First-principles data

| Formula | Symmetry | System | experiment | Method | Result |
|---|---|---|---|---|---|
| NbW8Cr intermetallic | P4/mmm | - | - | r2SCAN | bulk modulus 297 GPa |
| lead lutetium copper sulfide PbLuCuS3 | P2_1/m | - | PbLuCuS3 (phase not stated): density = 7.124 g/cm³ (orthorhombic, calculated from X-ray cell) | r2SCAN+rVV10 | density 6.97 g/cm³; energy above competing phases 21 meV/atom; cohesive energy 4.78 eV/atom |
| Cs2AgAuCl6 | I4cm | - | - | r2SCAN+rVV10 | density 4.44 g/cm³; energy above competing phases 79 meV/atom; cohesive energy 2.94 eV/atom |
| CdSnSb2 | Pmc21 | - | - | HSE06 | calculated band gap 0.00 eV |
| nickel titanium sulfide Ni2TiS4 | C2/m | double counting: fixed, kelvin: 600 | - | PBEsol+DMFT at 600 K with a fixed double counting | magnetic ions' share of the states at the poorer edge of the gap by DMFT, taken as 0 if there is no gap or a wide band sets it 0.0 % |
| calcium iron oxide Ca2Fe2O5 | C2/c | - | Ca2Fe2O5 (Pnma): volume = 12.40 Å³/atom (diffraction) | r2SCAN+U | volume 12.0 Å³ per atom |
| tungsten osmium carbide W8Os2C7 | R-3m | - | - | r2SCAN | volume 11.1 Å³ per atom |
| YIr3Ga2 intermetallic | P6/mmm | - | - | r2SCAN | density 13.08 g/cm³; energy above competing phases -7 meV/atom; cohesive energy 5.90 eV/atom; states at Fermi level 0.48 per eV per atom |
| Fe3Rh7 intermetallic | Cmmm | - | - | r2SCAN | magnetisation μ0M in r2SCAN 0.33 T |
| lithium calcium nitride LiCaN | Pnma | - | - | PBE | calculated least direct gap 1.41 eV |
| scandium rhodium boride ScRh3B | Pm-3m | compare: mixture | volume = 13.56 Å³/atom (diffraction) | LDA | volume in LDA 13.17 Å³ per atom; formation energy in LDA -0.762 eV per atom |
| cesium cadmium iodide Cs2CdI4 | P4/nbm | - | - | r2SCAN+rVV10 | density 4.61 g/cm³; energy above competing phases 37 meV/atom; cohesive energy 2.56 eV/atom |
| KMgScF6 | P4mm | - | - | r2SCAN | volume 14.6 Å³ per atom |
| CsLaSn intermetallic | Pnma | - | - | r2SCAN | density 5.08 g/cm³; cohesive energy 3.11 eV/atom |
| BaVHO2 | Cmcm | - | - | r2SCANh | band gap by r2SCANh 1.78 eV; excess of the least direct gap over the band gap by r2SCANh 0.28 eV |
| gold vanadium fluoride AuVF7 | C2/m | - | - | r2SCAN+U | largest atomic moment 0.41 μB; magnetisation 0.00 T; lead of parallel spins over the best other order -36 meV per magnetic atom |